DFT results

With PET-OMAD-S+D3(BJ) (machine-learned potential), we obtain for InSc3O6 (Pm) (4 GPa) a V/N of 11.9 Å³/atom.

Calculations on hafnium germanate (Cmmm) with DFT (PBE) yield a shear sound speed (polycrystalline) of 3.744 km s⁻¹ and an elastic Debye temperature θD of 553.1 K.

With PBE+U, we obtain for Cs2RbNiF5 (P4/mbm) a largest atomic spin magnetic moment of 1.780 Bohr magnetons.

With PBE+U, we obtain for Na2LiVO3 (Pnnm) a V/N of 13.5 Å³/atom.

Calculations on Zr3Si5Ge8 (Pmm2) with PET-MAD-S 1.6 (machine-learned potential) (remark: without LO-TO splitting) yield a maximum zone-center phonon frequency (no LO-TO splitting) of 383 cm⁻¹.

With optB88-vdW, we obtain for Ge9Si2C5 (Pm) a density of electronic states g(E) within roughly 0.4 eV on either side of the Fermi level of 0.291 states/eV per atom.

With LAK, we obtain for HfTaNbC3 (I4mm) a V/N of 11.9 Å³/atom.

With PBE+D3(BJ), we obtain for YAlO3 (P3m1) a C13 of 57.77 GPa, a C33 of 73.36 GPa, a C44 of 51.83 GPa, a VRH Poisson's ratio of 0.316, a longitudinal wave speed cL in a polycrystal of 5.739 km s⁻¹ and a shear sound speed (polycrystalline) of 2.977 km s⁻¹. In the lab, YAlO3 (Pnma) shows a longitudinal speed of sound of 8.13 km/s (at room temperature, from the elastic moduli and density). In the lab, YAlO3 (perovskite structure, Pnma) shows a transverse speed of sound of 4.57 km/s (polycrystal).

Calculations on an isolated sheet of PtPdS4 (biaxially strained in plane by +3%) with DFT (PBE) yield an IP of 6.20 eV.

Calculations on Ca2LaFeO6 (R-3) ((0001)-plane biaxial strain: -1.2%) with DFT (PBE) yield a unit-cell parameter a of 5.799 Å, a c of 13.71 Å, a D_calc of 4.629 g/cm³, an average nearest-neighbor distance of 2.021 Å, a distance from iron to the closest atom in its first coordination shell of 1.881 Å and a longest Fe–neighbour distance in the first coordination sphere of 1.881 Å.

Calculations on HfZr2SiO8 (Pmmm) with DFT (PBEsol) yield an electron effective mass m* of 0.56 m_e.

With DFT (PBE), we obtain for trichromium silicide (Pm-3n) a density of electronic states g(E) within roughly 0.2 eV on either side of the Fermi level of 0.688 states/eV per atom.

With DFT (PBEsol), we obtain for CoCuAl (P3m1) a B0 of 151 GPa.

With DFT (PBEsol), we obtain for HfVTi2O8 (Cmmm) (+1.6% uniaxial strain along [100]) a unit-cell parameter a of 6.642 Å, a lattice constant b of 6.565 Å, a c of 5.939 Å, a D_calc of 5.811 g/cm³, an average nearest-neighbor distance of 1.942 Å and a distance from oxygen to the closest atom in its first coordination shell of 1.908 Å.

Calculations on Ga2AlSb3 (I-4m2) (-3% (001) biaxial strain, out-of-plane dimension fixed) with DFT (PBEsol) yield a lowest Γ-point phonon frequency excluding acoustic modes (imaginary reported as negative) of 46.25 cm⁻¹.

With MACE-MPA-0 (machine-learned potential), we obtain for Fe3Co3Ni4 (P4mm) a V/N of 11.2 Å³/atom.